MACE-MPA-0+D3(BJ) (machine-learned potential) predicts that RbTlS (space group #156) has a volume per atom of 33.5 Å³ per atom.
MACE-MPA-0 (machine-learned potential) predicts that BaBi2O6 (space group P-31m) has a volume per atom of 18.6 Å³ per atom.
PET-OMAD-S (machine-learned potential) predicts that TiNb5Ta2C6 (space group #38) has a volume per atom of 12.2 Å³ per atom.
PET-OMAD-S (machine-learned potential) gives ordered Ba0.5Ca0.5As (space group #187) a volume per atom of 30.4 Å³ per atom.
DFT-PBEsol predicts that Cd3SSeTe (space group #186) has a volume per atom of 28.9 Å³ per atom.
DFT-PBEsol gives Hf4MoGe3 (space group #140) a volume per atom of 17.5 Å³ per atom.
PET-MAD-S 1.6+D3(BJ) (machine-learned potential) predicts that MgAg2SiTeS3 (space group #8) has a volume per atom of 23.1 Å³ per atom.
PET-OMat-S (machine-learned potential) predicts that MgSc3Au2 (space group P4/mmm) has a volume per atom of 20.7 Å³ per atom.
DFT (LDA) predicts that AlSiO3 (space group P-31m) has a volume per atom of 10.6 Å³ per atom.
DFT-PBEsol gives Ca3ZnAl3Sn2 (space group P-62m) a volume per atom of 22.6 Å³ per atom.
In experiments on LaTl (Pm-3m), the volume is 30.49 Å³/atom (diffraction). PET-OMAD-S (machine-learned potential) predicts that CsCl-type LaTl (space group Pm-3m) has a volume per atom of 29.8 Å³ per atom.
DFT-r2SCAN predicts that Pb4CdSe2Te3 (space group #8) has a volume per atom of 31.3 Å³ per atom.